We ran rVV10 on uranium trisilicide (USi3) (Pm-3m) and found that its magnetic moment is 0.00 μ_B/atom.

Experimentally, SrPbO3 (Pnma) has a band gap of 1.76 eV (optical). We ran G0W0@r2SCAN, plus r2SCAN's shift by spin-orbit coupling on orthorhombic strontium metaplumbate (r2SCAN-optimized structure) and found that its computed Eg^dir is 1.56 eV.

When Cu2MnIn (Fm-3m) is calculated with RPBE, the E_form is 0.05 eV atom⁻¹.

As measured, LuIr (Pm-3m) has a formation enthalpy of -171 kJ/mol, or -0.886 eV/atom (298 K, high temperature calorimetry). When B2 LuIr is calculated with r2SCANh, the E_form is -1.06 eV atom⁻¹.

We ran BEEF-vdW on wolframite indium orthotantalate (P2/c) and found that its G (polycrystalline average) is 67.3 GPa, its aggregate Young's modulus is 177 GPa, its isotropic Poisson ratio ν is 0.319, its elastic stiffness constant C11 is 237 GPa, its elastic stiffness constant C12 is 130 GPa and its elastic stiffness constant C13 is 132 GPa.

Experimentally, NbAu2 (P6/mmm) has a = 4.63, c = 2.73 Å (diffraction). We ran r2SCAN on NbAu2 (P6/mmm) and found that its cell parameter a is 4.668 angstrom.

Experiment gives YAg (Pm-3m) a volume of 23.70 Å³/atom (diffraction). When CsCl-type YAg is calculated with r2SCAN+D3, the V/N is 23.3 Å^3/atom.

When TiAg (P4/nmm) is measured, the formation enthalpy is -3.199 kJ/mol (powder, direct synthesis calorimetry). When B11 TiAg is calculated with r2SCAN, the E_form is -0.06 eV atom⁻¹.

When CsGdHgSe3 (Cmcm) is calculated with r2SCAN, corrected for spin-orbit coupling, the E_form is -1.45 eV atom⁻¹.

When C15 GdFe2 (Fd-3m) is calculated with r2SCAN, the spin moment per Gd atom is 7.62 μB and the spin moment per Fe atom is 2.64 μB.

We ran B3LYP on Re2Al (I4/mmm) and found that its E_form is -0.36 eV atom⁻¹.

As measured, K2O (Fm-3m) has a formation enthalpy of -363 kJ/mol (cubic). We ran BEEF-vdW, with its ensemble's spread on antifluorite dipotassium monoxide and found that its E_form is -1.07 eV atom⁻¹.

As measured, CaAlSiN3 (Cmc21) has an optical gap of 5.3 eV (powder, absorption edge, approximate, diffuse reflection). When calcium aluminum silicon nitride (CaAlSiN3) (Cc) (r2SCAN-optimized structure) is calculated with HSE06 with spin-orbit coupling, the computed bandgap energy is 4.73 eV.

Experiment gives Li (Im-3m) a bulk modulus of 12 GPa (298 K). We ran r2SCAN+D3 on bcc elemental lithium and found that its B0 is 14 GPa.

When CsTa3O6(SeO3)2 (P-3m1) is measured, a = 5.515, c = 10.571 Å (293 K, diffraction). We ran vdW-DF-cx on CsTa3O6(SeO3)2 (P-3m1) and found that its cell parameter a is 5.563 angstrom and its lattice parameter c is 10.502 angstrom.

Measurements on CdMoTeO6 (P-421m) find a band gap of 3.59 eV (tetragonal). When cadmium telluromolybdate (CdMoTeO6) (P-421m) (after r2SCAN+rVV10 structural relaxation) is calculated with GLLB-SC, the computed Eg^dir is 4.85 eV.

We ran HSEsol on K2EuSiSe5 (P21/c) and found that its spin moment per Eu atom is 6.92 μB.

When tetragonal lead(II) titanate (r2SCAN-optimized structure) is calculated with LC-ωPBE, the computed bandgap energy is 8.04 eV.

Experimentally, Co2Al5 (P63/mmc) has a Debye temperature of 601 K (single crystal, calorimetric, relaxation calorimetry). When Co2Al5 (P63/mmc) is calculated with OFR2, the longitudinal sound speed is 7.63 km s⁻¹, the shear wave velocity is 4.54 km s⁻¹ and the θD is 629 K.

In experiments on MgCr2O4 (Cmcm), a = 2.851, b = 9.489, c = 9.679 Å (powder, X-ray diffraction, on the paper's own axes). When MgCr2O4 (Cmcm) is calculated with HSE06, the cell parameter a is 2.844 angstrom, the cell length b is 9.474 angstrom and the lattice parameter c is 9.654 angstrom.

When Li2Te (Fm-3m) is measured, the formation enthalpy is -85 kcal/mol (298 K). When antifluorite dilithium telluride (Fm-3m) is calculated with B3LYP, the E_form is -1.28 eV atom⁻¹.

Measurements on CdTe (F-43m) find a volume of 34.01 Å³/atom (diffraction). We ran r2SCAN0 on zinc-blende CdTe (F-43m) and found that its V/N is 34.9 Å^3/atom.

We ran rev-vdW-DF2 on chalcopyrite copper iron disulfide (remark: the same as without the splitting, since it is a metal in rev-vdW-DF2) and found that its highest zone-centre mode frequency (LO/TO splitting included) is 370 1/cm.

When Ba3MgNb2O9 (P-3m1) is measured, a = 5.776, c = 7.089 Å (hexagonal perovskite, ceramic, 298 K). We ran HSEsol on 1:2 ordered perovskite barium magnesium niobium oxide and found that its cell parameter a is 5.721 angstrom and its lattice parameter c is 7.024 angstrom.